Calculated properties

In experiments on SiC (24-layer polytype, R3m), the volume is 10.37 Å³/atom (diffraction). When SiC [Cm] is calculated with PBEsol, the average volume per atom is 10.5 Å^3/atom.
We ran PBE on Mo3AlC2 MAX phase (keeping the Ta3AlC2 lattice) and found that its electronic density of states near the Fermi level (within about 0.4 eV) is 0.740 states/eV per atom.
We ran MACE-MPA-0 (machine-learned potential) on MnCo3Pt2Pd2 [Pmmm] and found that its softest optical mode frequency at q = 0 (negative if unstable) is 87.15 cm-1.
When CuPt-ordered Ga0.5Al0.5As (-1.5% strain applied along the [0001] axis) is calculated with r2SCAN, the calculated band gap is 1.21 eV.
When VZrS2Se2 [P-3m1] ((0001)-plane biaxial strain: +3%) is calculated with PBE, the total magnetic moment per atom is 0.19 μB/atom.
When Cs2CuSbF6 [P4/mmm] is calculated with PBEsol, the cell length a is 4.375 Å, the c is 10.13 Å, the density ρ is 4.839 g/cc, the average distance from each atom to its closest neighbor is 2.330 Å, the minimum first-shell distance around Cu is 2.187 Å and the longest Cu–neighbour distance in the first coordination sphere is 2.187 Å.
Experimentally, unstrained InP (F-43m) has a volume of 25.03 Å³/atom (diffraction). We ran PBEsol+D3(BJ) on zincblende InP [F-43m] ((001)-plane biaxial strain: +1%) and found that its average volume per atom is 25.4 Å^3/atom.
Experiment gives unstrained TiO2 (anatase, I41/amd) a band gap of 3.2 eV. When anatase TiO2 [I41/amd] ((100)-plane biaxial strain: -1.5%) is calculated with HSE06, the calculated band gap is 3.62 eV.